Task: estimate the MACE-MPA-0 (machine-learned potential) result for Co2AgCu2 (C2/m).
Answer: lowest optical-branch frequency at the BZ center (negative for an imaginary mode) 118.1 cm⁻¹

Q: What does PET-MAD-S 1.6 (machine-learned potential) give for monoclinic Mg6Al3BS12 (Pm)?
A: The average volume per atom is 20.0 Å^3/atom.

Task: estimate the DFT-r2SCAN result for the (010) surface of ZrTiSi2 (Pmc21) (15.4 Å film).
Answer: work function φ 3.76 eV

Task: estimate the PBEsol+D3 result for SiGe2N4 (P21/m).
Answer: theoretical electronic band gap 2.83 eV

Q: What does DFT-r2SCAN give for a neutral O monovacancy (3-fold site) in monoclinic Na2Zn2O3 (P2_1/c) (28-site supercell)?
A: The average displacement of first-nearest-neighbor atoms away from the defect site is -0.289 angstrom and the maximum host-atom displacement is 0.376 angstrom.

Task: estimate the DFT-PBEsol result for CoCuSi4 (R-3m) (under +4.5% of biaxial strain in the (0001) plane ({111} on the underlying cubic axes)).
Answer: density of states within about 0.4 eV of the Fermi energy 0.337 states/eV per atom

Q: What does PBE+D3(BJ) give for a sheet of monoclinic WMoS3Se (Cm) (number of layers: 2)?
A: The cleavage energy is 0.58 J/m2.

Q: What does non-SCC DFTB (tight binding) give for cristobalite SiO2 (P4_12_12)?
A: The average volume per atom is 13.5 Å^3/atom.
Measurements on SiO2 (P41212) find a volume of 14.27 Å³/atom (diffraction).

Q: What does PBE+D3(BJ) give for the 4H-SiC(10-10) surface (5.3 Å layer with hydrogen surface passivation)?
A: The E_vac − E_VBM is 5.11 eV.

Task: estimate the DFT-PBEsol result for a neutral Ta monovacancy (site 2 of 2) in rhombohedral TiTa2NbC4 (R3m) (32 atoms per supercell, pure elements as reference).
Answer: formation energy 4.77 eV

Q: What does DFT (LDA) give for the trigonal Ge3C(11-20) surface (P3m1) (7.1 Å slab)?
A: The surface energy is 0.57 J/m2.

Q: What does DFT-PBEsol give for Ti on the Al site (next to 1 As and 3 P) in orthorhombic Al3P2As (C222) (1/12 substitution)?
A: The net μ_spin per cell is 1 μ_B and the largest local spin magnetic moment μ_spin is 0.712 μ_B.

Q: What does DFT-PBEsol give for the tetragonal V2Al5(100) surface (P4/mbm) (9.0 Å slab)?
A: The surface energy is 2.10 J/m2.

Task: estimate the DFT-PBE result for monoclinic AlGa5As6 (Cm).
Answer: bulk elastic modulus 64 GPa

Task: estimate the WC result for Cl on the O site (site 3 of 8) in monoclinic Hf2TiVO8 (Pm) (1/16 substitution) (remark: doubtful: it includes the strain energy of another functional's geometry).
Answer: energy of substitution 2.45 eV

Task: estimate the DFT-PBEsol result for the monoclinic ordered Sc0.6Ga0.4N(001) surface (C2/m) (9.8 Å slab).
Answer: E_vac − E_VBM 5.23 eV

Task: estimate the DFT-PBE result for orthorhombic ordered TiSi0.5Ge0.5 (Pmmm).
Answer: unit-cell parameter a 3.661 angstrom, lattice constant b 3.789 angstrom and c lattice constant 4.457 angstrom

Task: estimate the DFT-PBEsol result for Zn on the B site (site 3 of 5) in trigonal GaB5P3As3 (P3m1) (1/15 substitution).
Answer: density of states within about 0.4 eV of the Fermi energy 0.060 states/eV per atom

Q: What does DFT-PBEsol give for Cd on the Ga site in hexagonal GaN (P6_3mc) (1-in-18 doping, with +4.5% equibiaxial strain parallel to (0001)) (remark: doubtful: it includes the strain energy of another functional's geometry)?
A: The energy of substitution is 3.26 eV.

Task: estimate the DFT (LDA) result for C on the N site (next to 3 Sc and 3 Y) in trigonal YSc2N3 (P-3m1) (1/12 substitution) (remark: doubtful: it includes the strain energy of another functional's geometry).
Answer: energy of substitution 4.98 eV

Q: What does HSE06@PBE give for the tetragonal Bi2O2Se(101) surface (I4/mmm) (3.7 Å slab)?
A: The E_vac − E_CBM is 3.17 eV.

Q: What does PET-OMat-S (machine-learned potential) give for Ca3Ag3As2P (P-62c)?
A: The Hill-averaged shear modulus GH is 37.27 GPa, the isotropic Young's modulus in the Voigt–Reuss–Hill (VRH) scheme is 92.92 GPa, the maximum zone-centre vibrational frequency of the computational cell is 234.6 cm⁻¹ and the formation energy referenced to the P-62m phases of CaAgP and CaAgAs is 0.928 meV per atom.

Q: What does HSE06@PBE give for C substituting for Ge (site 2 of 3) in Ge3Si5 (Pm) (1 in 12)?
A: The theoretical largest spacing between adjacent energy levels near the Fermi level is 0.793 eV and the theoretical energy of the lowest unoccupied state relative to the highest occupied state is 0.793 eV.

Q: What does DFT-PBE give for the cubic BeFeCoSi(110) surface (F-43m) (9.4 Å slab) (remark: doubtful: it includes the strain energy of another functional's geometry)?
A: The surface energy is 2.79 J/m2.